crystal, symmetry, case, functional, remark, result, expt.
La2SeO5, Aem2, at 2 GPa, PBEsol, -, calculated smallest direct gap 3.319 eV, -
CsAuSe3, C2/c, +2.4% shear strain between [001] and [010], PBEsol, without LO-TO splitting, highest zone-center phonon frequency 236 cm-1, "unstrained CsAuSe3 (C2/c): highest zone-centre phonon = 243 cm⁻¹ (powder, far-IR absorption)"
BaIr2As2, "I4/mmm, no. 139", -, HISS, -, volume 21.1 Å³/atom, -
NiCuAg3, "Cm, no. 8", -, SCAN, -, calculated band gap 0.00 eV, -
MnGaO3, "P63/mmc, no. 194", -, r2SCAN, -, density of states within about 0.2 eV of the Fermi level 0.238 states/eV per atom; spin polarisation near the Fermi level 100 %; largest spin moment on one atom 3.736 μB, -
ZrGeO4 (zirconium germanate), "I41md, no. 109", at the lattice parameters of ZrPbO4, PBEsol, -, lowest optical phonon at the zone centre (negative if imaginary) -226.5 cm⁻¹, -
Sn3NO4F3, "R3, no. 146", -, PBEsol, -, volume 17.3 Å³/atom, -
SrY2Al9, "R-3m, no. 166", at the lattice parameters of LaY2Al9, PBEsol, -, phonon-limited resistivity at 300 K 29.9 μΩ cm, -
CdHg2Zn2Se5, R3m, -, Stillinger-Weber (force field), -, elastic constant C44 19.34 GPa; Poisson's ratio (Hill average) 0.317; longitudinal speed of sound in a polycrystal 3.667 km/s; transverse speed of sound in a polycrystal 1.897 km/s; elastic Debye temperature 214.2 K, -
wurtzite-derived Zn2PN3, -, under uniaxial strain of -1% in the [100] direction, PET-OMat-S (machine-learned potential), -, "energy relative to the unstrained cell 0.831 meV/atom; uniaxial stress, positive in tension -2.487 GPa", -
LaAuAs, "P3m1, no. 156", -, PBEsol, -, calculated band gap 0.00 eV, -
SrMg2Lu, "P4/mmm, no. 123", -, HSE06, -, calculated band gap 0.00 eV, -
AsSAt, "P21/m, no. 11", -, PBEsol, -, bulk modulus 16 GPa, -
ZrTe (zirconium monotelluride), "P4/nmm, no. 129", -, PBEsol, without LO-TO splitting, highest zone-center phonon frequency 186 cm-1, -
HfRuI6, "P-31m, no. 162", -, HISS, -, calculated band gap 2.97 eV, -
ordered AgIn0.5Ga0.5, "P4/mmm, no. 123", at the lattice parameters of Mg2InGa, LDA, doubtful, mean Fermi velocity 10.04 10⁵ m/s, -
LiNbO3-type magnesium titanate, -, -, PBEsol+DMFT, -, largest lasting moment of a d shell in the paramagnet 0.036 μB; largest instantaneous moment of a d shell 1.169 μB, -
CsRb2InBr3Cl, "Pm, no. 6", +1.6% equibiaxial strain in (001), sX-LDA, -, calculated smallest direct gap 3.715 eV, -
CaIn2Se4, "I422, no. 97", -, PET-OMAD-S (machine-learned potential), -, shear modulus (Hill average) 16.02 GPa; Young's modulus (Hill average) 41.54 GPa; elastic constant C11 43.82 GPa; elastic constant C12 29.88 GPa; elastic constant C13 17.71 GPa; elastic constant C33 95.68 GPa, -
CaB2C2, "I4/mcm, no. 140", -, r2SCAN, -, mean lattice thermal conductivity at 300 K 35.97 W/(m K); lattice thermal conductivity across the c axis at 300 K 46.12 W/(m K); lattice thermal conductivity along the c axis at 300 K 15.68 W/(m K); mean lattice thermal conductivity at 300 K with a single isotope of each element 39.96 W/(m K), -
CaCu2SiS4, "I-42m, no. 121", under uniaxial strain of +1.6% in the [100] direction, PBEsol, -, static dielectric constant 10.9, -
KGeAs, "P63mc, no. 186", -, PET-OMAD-S (machine-learned potential), -, elastic constant C44 20.83 GPa; Poisson's ratio (Hill average) 0.241; longitudinal speed of sound in a polycrystal 3.945 km/s; transverse speed of sound in a polycrystal 2.304 km/s; elastic Debye temperature 254.4 K, -
CaMo2O5, P21/m, +3% biaxial strain in the (100) plane, r2SCAN, -, lowest optical phonon at the zone centre (negative if imaginary) -86.44 cm⁻¹, -
Ni2AuIn, "P4/mmm, no. 123", -, r²SCAN-L, -, density of states within about 0.2 eV of the Fermi level 0.330 states/eV per atom, -